Simulation summary

With DFT (PBEsol), we obtain for In2CrO6 (No. 162) a lattice parameter a of 5.208 angstrom, a unit-cell edge length c of 4.278 angstrom, a ρ_calc of 6.241 g cm⁻³, a mean nearest-neighbor separation of 1.910 angstrom, a shortest O–neighbor distance in the first coordination shell of 1.839 angstrom and a maximum first-shell bond length around oxygen of 1.839 angstrom.
Calculations on GeSiS4 (I-4) (+2% biaxial strain in the (001) plane) with DFT (PBE) yield a calculated electronic band gap of 2.42 eV.
With PET-MAD-S 1.6 (machine-learned potential), we obtain for Zr2CSn MAX phase (No. 194) (+1.6% uniaxial strain along [11-20]) a volume per atom of 18.3 Å³ per atom.
Calculations on tungsten triselenide (No. 130) with GFN1-xTB (tight binding) (remark: doubtful: it relaxed to a cell whose proportions differ from the given one's by over 8%; without LO-TO splitting) yield a maximum zone-center phonon frequency (no LO-TO splitting) of 386 1/cm.
With DFT (PBEsol), we obtain for TiTaAlC (No. 164) (+1.5% biaxial strain in the (0001) plane) a lattice parameter a of 3.104 angstrom, a unit-cell edge length c of 13.64 angstrom, a ρ_calc of 7.817 g cm⁻³, a mean nearest-neighbor separation of 2.322 angstrom, a shortest Ta–neighbor distance in the first coordination shell of 2.172 angstrom and a maximum first-shell bond length around tantalum of 2.172 angstrom.
With DFT (LDA), we obtain for PbCdSe2 (No. 8) a N(E) within ~0.2 eV of EF of 0.111 states/eV per atom.
With DFT (LDA), we obtain for Mo2TaNbO8 (No. 35) (-4.5% biaxial strain in the (001) plane, other dimensions held) a mean nearest-neighbor separation of 1.908 angstrom, a shortest O–neighbor distance in the first coordination shell of 1.858 angstrom and a maximum first-shell bond length around oxygen of 2.024 angstrom.
Calculations on CrPtS4 (P2/m) (+3% biaxial strain in the (100) plane) with DFT (r2SCAN) yield a N(E) within ~0.2 eV of EF of 0.344 states/eV per atom, a DOS spin polarization near EF of 9.24 % and a maximum spin magnetic moment on a single atom of 2.703 μB.
Calculations on In3GaSe4 (P3m1) (+1% biaxial strain in the (11-20) plane, other dimensions held) with PBE+D3(BJ) yield a mean nearest-neighbor separation of 2.622 angstrom, a shortest Se–neighbor distance in the first coordination shell of 2.544 angstrom and a maximum first-shell bond length around selenium of 2.654 angstrom.
With PBE+D3, we obtain for SnSi6C7 (R3m) a calculated electronic band gap of 0.77 eV.
With PET-OMat-S (machine-learned potential), we obtain for GdYPt2Sb2 (No. 160) a formation energy from the elements of -1.19 eV/atom.
Calculations on a sheet of BiSbSeTe2 (-1.5% uniaxial strain along a shortest lattice vector) with DFT (PBE) yield an ionization energy of 5.02 eV.
With DFT (r2SCAN), we obtain for a sheet of NiFePBr (remark: doubtful) a work function φ of 4.88 eV.
With vdW-DF-cx, we obtain for Ti3ReS5Se3 (No. 156) (on the lattice of Mo3ReS5Se3) a net magnetization of 0.00 μB/atom.
Calculations on ordered AgCl0.25I0.75 (No. 156) with PBE+D3(BJ) yield a lattice parameter a of 4.402 angstrom, a unit-cell edge length c of 14.01 angstrom, a ρ_calc of 5.987 g cm⁻³ and a mean nearest-neighbor separation of 2.784 angstrom.
With SevenNet-l3i5 (machine-learned potential), we obtain for SnS2O6 (No. 205) a shear modulus (VRH average) of 23.30 GPa, a Young's modulus (Voigt–Reuss–Hill average) of 59.19 GPa, an elastic constant C11 of 59.93 GPa, an elastic constant C12 of 34.46 GPa, an elastic constant C44 of 34.88 GPa and a Hill-averaged Poisson ratio of 0.270.
With PBE+D3(BJ), we obtain for Zn2InAl3O8 (No. 8) (-3% biaxial strain in the (100) plane) an effective mass of electrons of 0.30 m_e.
With DFT (PBEsol), we obtain for InGaAlSb3 (No. 44) (remark: without LO-TO splitting) a maximum zone-center phonon frequency (no LO-TO splitting) of 316 1/cm.
Calculations on CdMn3Se4 (No. 156) with DFT (r2SCAN) (remark: doubtful: it includes the strain energy of another functional's geometry) yield a formation energy from the elements of -0.86 eV/atom.
Calculations on In3Se2S (Cm) with PBE+D3(BJ) yield an effective mass of electrons of 0.09 m_e.
Calculations on TiReSi (No. 189) with DFT (LDA) yield a N(E) within ~0.2 eV of EF of 0.251 states/eV per atom.
With DFT (PBEsol), we obtain for Mo3CrN4 (No. 164) a formation energy from the elements of -0.60 eV/atom.
With PET-MAD-S 1.6 (machine-learned potential), we obtain for hexagonal BaTiO3 (P63/mmc) (+1% uniaxial strain along [1-100]) a volume per atom of 13.2 Å³ per atom. Experimentally, unstrained BaTiO3 (P63/mmc) has a volume of 13.21 Å³/atom (296 K, diffraction).
With SevenNet-0 (machine-learned potential), we obtain for ordered Ta0.5Nb0.5O2 (No. 47) (+2.4% uniaxial strain along [010], other dimensions held) an elastic strain energy of 9.710 meV atom⁻¹ and an applied uniaxial stress (σ > 0 for tension) of 10.53 GPa.
With GW (G0W0@PBEsol), we obtain for TiSiC2 (No. 186) (-2% biaxial strain in the (0001) plane) a calculated minimum vertical band gap of 1.238 eV.
With DFT (LDA), we obtain for rock-salt hafnium monocarbide (No. 225) a volume per atom of 12.0 Å³ per atom.
Calculations on Ni2InBi (No. 99) (at 4 GPa) with DFT (PBEsol) yield a lattice parameter a of 3.547 angstrom, a unit-cell edge length c of 5.317 angstrom, a ρ_calc of 10.95 g cm⁻³, a mean nearest-neighbor separation of 2.519 angstrom, a shortest Bi–neighbor distance in the first coordination shell of 2.552 angstrom and a maximum first-shell bond length around bismuth of 2.765 angstrom.
Calculations on TiMoIr3Co3 (P-4m2) (+1% biaxial strain in the (001) plane) with DFT (PBEsol) yield a volume per atom of 12.9 Å³ per atom.
Calculations on Ce2RuInO6 (P4/mmm) with SevenNet-0 (machine-learned potential) yield a formation energy from the elements of -1.97 eV/atom.
With DFT (PBE), we obtain for TiAl2 (No. 65) (-1% uniaxial strain along [010]) a N(E) within ~0.2 eV of EF of 0.440 states/eV per atom, an elastic strain energy of 0.949 meV atom⁻¹ and an applied uniaxial stress (σ > 0 for tension) of -1.796 GPa.
With optB86b-vdW, we obtain for Tl2CO (No. 156) (on the lattice of In2CO) a N(E) within ~0.2 eV of EF of 0.196 states/eV per atom and an average Fermi velocity of 5.181 10⁵ m/s.
With revPBE, we obtain for ordered Sn0.5Ge0.5Se (No. 8) a formation energy from the elements of -0.34 eV/atom.